{"formula": "KMg4Sb3", "sg": "R-3m", "xc": "MACE-MPA-0+D3(BJ) (machine-learned potential)", "C44 [GPa]": 20.93, "Poisson's ratio ν_H in the Hill approximation": 0.274, "polycrystalline longitudinal sound velocity [km/s]": 3.806, "shear sound speed (polycrystalline) [km/s]": 2.124, "elastic-constant Debye temperature T_D [K]": 229.5}
{"formula": "In2Al5As4P3", "sg": "R3m", "xc": "PET-OMat-S (machine-learned potential)", "modulus of rigidity (Hill average) [GPa]": 36.94, "Hill-averaged Young's modulus [GPa]": 93.37, "C11 [GPa]": 120.5, "C12 [GPa]": 41.33, "C13 [GPa]": 33.98, "C33 [GPa]": 133.5}
{"formula": "Sr2NiCuAs2", "sg": "P-6m2", "case": "on the lattice of Sr2NiCuP2", "xc": "HISS", "calculated band gap E_g [eV]": 0.0}
{"formula": "FeGa2", "sg": "Fm-3m", "xc": "HSEsol", "remark": "not the ground state; doubtful", "atomic volume [A^3/atom]": 14}
{"formula": "Bi2AsSe2", "sg": "C2/m", "xc": "SevenNet-l3i5 (machine-learned potential)", "atomic volume [A^3/atom]": 30}
{"formula": "KGaO2", "sg": "P63/mmc", "xc": "AM05", "remark": "doubtful", "harmonic mean of the directional hole effective masses [m0]": 1.520}
{"formula": "TaPt2", "sg": "Cmcm", "xc": "optB88-vdW", "atomic volume [A^3/atom]": 16, "measured": "volume 15.90 Å³/atom (diffraction)"}
{"formula": "NbRh2Hg", "sg": "I4/mmm", "xc": "hybrid DFT (HSE06)", "lowest zone-center optical phonon frequency (negative if imaginary) [cm⁻¹]": 96.20}
{"formula": "AsSCl", "sg": "P3m1", "xc": "HSE06+D3(BJ)", "lowest zone-center optical phonon frequency (negative if imaginary) [cm⁻¹]": 92.66}
{"formula": "SnWMoS6", "sg": "Cm", "case": "uniaxially strained by -1% along [010]", "xc": "r2SCAN+D3(BJ)", "atomic volume [A^3/atom]": 20}
{"formula": "Ni5Sn", "sg": "Cmmm", "xc": "HISS", "remark": "doubtful: the cell isn't fully relaxed", "calculated band gap E_g [eV]": 0.0}
{"formula": "KB3S5", "sg": "P1", "case": "uniaxially strained by +1.2% along [010]", "xc": "DFT (r2SCAN)", "atomic volume [A^3/atom]": 21}
{"formula": "Cu2HgBr2ClI", "sg": "P1", "xc": "GFN1-xTB (tight binding)", "remark": "doubtful", "harmonic mean of the directional hole effective masses [m0]": 4.137}
{"formula": "C49 HfSi2", "sg": "Cmcm", "case": "at 8 GPa", "xc": "MACE-MPA-0 (machine-learned potential)", "lowest zone-center optical phonon frequency (negative if imaginary) [cm⁻¹]": 110.6}
{"formula": "KNaPb2Br6", "sg": "R3", "case": "uniaxial [1-100] strain of +2.4%, laterally clamped", "xc": "hybrid DFT (HSE06)", "calculated band gap E_g [eV]": 3.5}
{"formula": "MnPt8", "sg": "I4/mmm", "case": "under +4.5% shear between [100] and [001]", "xc": "vdW-DF-cx", "total magnetic moment per atom [Bohr magnetons per atom]": 0.5}
{"formula": "TaV2C", "sg": "Cmcm", "xc": "hybrid DFT (HSE06)", "elastic-constant Debye temperature T_D [K]": 597.4}
{"formula": "InAl3P2As2", "sg": "Cmm2", "case": "in the InAl3P2Sb2 lattice", "xc": "DFT (r2SCAN)", "average distance from each atom to its closest neighbor [Å]": 2.534, "avg. NN distance at the As site (4 neighbors) [Å]": 2.592}
{"formula": "WAl", "sg": "I41/amd", "xc": "PET-OMAD-S (machine-learned potential)", "ΔE relative to P4/nmm [meV per atom]": 103.8}
{"formula": "K2ScSbTe4", "sg": "P2/m", "xc": "DFT-PBEsol", "modulus of rigidity (Hill average) [GPa]": 18.24, "Hill-averaged Young's modulus [GPa]": 45.70, "Poisson's ratio ν_H in the Hill approximation": 0.253, "polycrystalline longitudinal sound velocity [km/s]": 3.410, "shear sound speed (polycrystalline) [km/s]": 1.962, "elastic-constant Debye temperature T_D [K]": 202.0}
{"formula": "CsRbLi2Hg2S4", "sg": "Cmm2", "xc": "PET-MAD-S 1.6 (machine-learned potential)", "formation energy per atom [eV/atom]": -1.1}
{"formula": "TaNiIr2", "sg": "I-4m2", "xc": "HSE12s", "calculated band gap E_g [eV]": 0.0}
{"formula": "Ni3InSn2", "sg": "P6/mmm", "xc": "DFT (LDA)", "remark": "doubtful: it includes the strain energy of another functional's geometry", "formation energy per atom [eV/atom]": -0.3}
{"formula": "PdAuPtSn2", "sg": "P3m1", "xc": "DFT (LDA)", "compression modulus [GPa]": 142}
{"formula": "TiRhCu2", "sg": "P4/nmm", "xc": "DFT (LDA)", "formation energy per atom [eV/atom]": -0.3}
{"formula": "Mn3CdTe4", "sg": "P-43m", "xc": "DFT (r2SCAN)", "remark": "not the ground state", "maximum phonon frequency at Γ (simulation cell) [cm⁻¹]": 185.9, "largest local magnetic moment (spin contribution) [μ_B]": 4.609, "excess enthalpy over a mechanical mixture of F-43m CdTe and F-43m MnTe [meV per atom]": -7.939}
{"formula": "CsZnAs", "sg": "C2/m", "xc": "DFT-PBEsol", "elastic-constant Debye temperature T_D [K]": 157.3}
{"formula": "MgSnF6 (magnesium hexafluorostannate)", "sg": "Fm-3m", "xc": "DFT-PBEsol", "conduction-band effective mass [m0]": 0.61}
{"formula": "In2PbI3Cl3", "sg": "P1", "xc": "hybrid DFT (HSE06)", "calculated band gap E_g [eV]": 2.1}
{"formula": "Mg3STe2", "sg": "P-3m1", "xc": "DFT-PBEsol", "elastic-constant Debye temperature T_D [K]": 333.4}
{"formula": "Fe4Ga3Ge", "sg": "P4/mmm", "xc": "DFT-PBEsol", "atomic volume [A^3/atom]": 12}
{"formula": "FeAgO4", "sg": "I-4", "xc": "DFT-PBEsol", "lowest zone-center optical phonon frequency (negative if imaginary) [cm⁻¹]": 102.4}